Calculations on BaNi2P2 (space group I4/mmm) (+3.6% biaxial strain in the (001) plane) with CHGNet 0.3.0 (machine-learned potential) yield an atomic volume of 18.9 A^3/atom.
With DFT-PBEsol, we obtain for ReRbCl6 (space group R-3) an atomic volume of 26.2 A^3/atom.
Calculations on Ca3NBi (space group P6_3/mmc) with DFT-HSE06 yield an atomic volume of 25.1 A^3/atom. Experimentally, Ca3NBi (Pm-3m) has a volume of 23.36 Å³/atom (diffraction).
Calculations on HfTa2W3 (space group Cmm2) with DFT (LDA) yield an atomic volume of 16.7 A^3/atom.